Computed values

| formula | space group | system | theory | atomic volume [Å³/atom] | experimental value |
|---|---|---|---|---|---|
| Ag3InAl2Se6 | I-4 | - | PBEsol | 25.1 | - |
| Ruddlesden-Popper Ba2SnO4 | - | +2% [110] uniaxial strain | PET-OMAD-S (machine-learned potential) | 16.4 | unstrained Ba2SnO4 (I4/mmm): volume = 16.17 Å³/atom (diffraction) |
| TiAl2 | I41/amd | - | SevenNet-l3i5 (machine-learned potential) | 15.9 | TiAl2 (Cmmm): volume = 16.09 Å³/atom (diffraction) |
| In3AlN2As2 | Pmm2 | - | PET-OMAD-S (machine-learned potential) | 19.6 | - |
| Ag8Ge | I4/mmm | - | GFN1-xTB (tight binding) | 18.6 | - |
| Sr2Ca2Sb2Te | I4/mmm | - | r²SCAN | 39.0 | - |
| MgGeO2 | I4mm | - | MACE-MPA-0+D3(BJ) (machine-learned potential) | 15.7 | - |
| CrSi | P21/c | - | PBEsol | 11.6 | CrSi (P213): volume = 12.33 Å³/atom (diffraction) |
| Y2AsSb | P-6m2 | - | PBEsol | 26.6 | - |
| TiNi3Ge2 | P63/mmc | - | r²SCAN | 12.6 | - |
| YTiZr6Cu4 | I4mm | - | r²SCAN | 19.4 | - |
| MgAu2Al | Fm-3m | - | TM | 16.4 | - |
| hexagonal NbSi2 | - | under biaxial strain of +3% in the (10-10) plane | r²SCAN | 15.3 | unstrained NbSi2 (P6222): volume = 14.60 Å³/atom (diffraction) |
| NbW2MoTe8 | P3m1 | - | optB86b-vdW | 25.7 | - |
| CeSF | P4/nmm | - | PBEsol | 17.3 | volume = 18.45 Å³/atom (diffraction) |
| InAl3BN5 | Cm | - | PBEsol | 10.3 | - |
| ZrHfSe2Te2 | P2/m | +1.5% uniaxial strain along [100] | LDA | 26.0 | - |
| C14H16Cl2N2O6 | P-1 | at a pressure of 0.5 GPa | rVV10 | 9.2 | C14H16Cl2N2O6 (P-1) at ambient pressure: volume = 9.91 Å³/atom (180 K, diffraction) |
| Pb3Cd2Se5 | R-3m | -1% [11-20] uniaxial strain | PBEsol | 25.7 | - |
| Sr2Mn2CP2 | C2/m | - | MACE-MPA-0 (machine-learned potential) | 18.1 | - |
| Ca3Ag2In | P4/mmm | - | PBEsol | 25.2 | - |
| α-PbO2-type GeO2 | - | - | HSE06 | 9.1 | GeO2 (P42/mnm): volume = 9.22 Å³/atom (diffraction) |
| Si | Ia-3 | +2.4% [001] uniaxial strain | HSE06 | 18.4 | unstrained Si (Ia-3): volume = 18.26 Å³/atom (diffraction) |
| CaVCrB6 | Imm2 | under biaxial strain of -1.6% in the (001) plane | HSE12s | 9.0 | - |